Ba2SbTaO6 [P4/mmm], at 8 GPa
functional: PET-OMAD-S (machine-learned potential)
mean atomic volume: 14.0 Å^3/atom

trigonal ZnMg$_2$O$_3$ [#164]
functional: SevenNet-0 (machine-learned potential)
mean atomic volume: 9.8 Å^3/atom

tetragonal In$_4$La$_3$Ca [#107]
functional: DFT-PBEsol
mean atomic volume: 28.7 Å^3/atom

tetragonal Cu$_4$SrBaO$_4$ [#119]
functional: rigid-ion Morse (force field)
remark: doubtful: it relaxed to a cell whose proportions differ from the given one's by over 8%
mean atomic volume: 14.9 Å^3/atom

rhombohedral Ge$_3$Si$_3$N$_8$ [#166], uniaxial strain ε = +1.2% along [0001]
functional: PET-OMAD-S (machine-learned potential)
mean atomic volume: 9.2 Å^3/atom

FeB-type HfSi [Pnma]
functional: DFT-PBE
mean atomic volume: 17.1 Å^3/atom
experiment: volume 16.97 Å³/atom (diffraction)

tetragonal indium monotelluride, uniaxial strain ε = -1.5% along [110]
functional: PET-OMAD-S (machine-learned potential)
mean atomic volume: 30.3 Å^3/atom
experiment: unstrained InTe (Fm-3m): volume 29.22 Å³/atom (diffraction)

tetragonal CoFe$_6$Mn [#123], under biaxial strain of -1% in the (001) plane
functional: DFT-PBE
mean atomic volume: 11.3 Å^3/atom

zinc-blende CdS [F-43m], -1.5% biaxial strain in the (110) plane
functional: Stillinger-Weber (force field)
mean atomic volume: 24.3 Å^3/atom
experiment: unstrained CdS (F-43m): volume 24.81 Å³/atom (diffraction)

orthorhombic Pt$_2$GeSi [#31], under biaxial strain of -0.5% in the (010) plane
functional: PET-OMat-S (machine-learned potential)
mean atomic volume: 16.0 Å^3/atom

rhombohedral AgFe [#166]
functional: EAM (force field)
mean atomic volume: 14.9 Å^3/atom

rhombohedral AlTlZnO$_4$ [#160]
functional: PW91
mean atomic volume: 12.3 Å^3/atom

trigonal AlGa$_2$As$_3$ [#156], under biaxial strain of -1.5% in the (0001) plane
functional: PET-OMat-S (machine-learned potential)
mean atomic volume: 23.2 Å^3/atom

CdHgZnS3 [Imm2]
functional: PET-OMAD-S (machine-learned potential)
mean atomic volume: 22.9 Å^3/atom

orthorhombic Ni$_2$PdPt$_3$Fe$_2$ [#25], uniaxial strain ε = -1.6% along [001]
functional: EAM (force field)
mean atomic volume: 12.8 Å^3/atom

trigonal PtRhCo$_2$ [#156]
functional: MACE-MPA-0 (machine-learned potential)
mean atomic volume: 13.3 Å^3/atom

trigonal Al$_6$NiCoRu [#156]
functional: DFT-PBEsol
mean atomic volume: 15.3 Å^3/atom

orthorhombic strontium hydride
functional: DFT-PBEsol
mean atomic volume: 14.3 Å^3/atom
experiment: volume 14.93 Å³/atom (293 K, diffraction)

orthorhombic InZnY [#74], uniaxial strain ε = -3% along [010]
functional: DFT-PBE
mean atomic volume: 22.1 Å^3/atom

monoclinic V$_3$Ti$_4$N$_7$ [#12], uniaxial strain ε = +1% along [100]
functional: DFT-r2SCAN
mean atomic volume: 9.2 Å^3/atom

CuAu-type NiPt, at 4 GPa
functional: SevenNet-0 (machine-learned potential)
mean atomic volume: 13.2 Å^3/atom

CoNiPAs [Pmm2], at 8 GPa
functional: DFT-r2SCAN
mean atomic volume: 12.4 Å^3/atom

rhombohedral PbSi$_6$C$_7$ [#160], under biaxial strain of -1.5% in the (0001) plane
functional: DFT-PBEsol
mean atomic volume: 11.0 Å^3/atom

orthorhombic Ti$_3$Ba$_4$O$_{10}$ [#64], uniaxial strain ε = +1.2% along [010]
functional: DFT-PBEsol
mean atomic volume: 13.7 Å^3/atom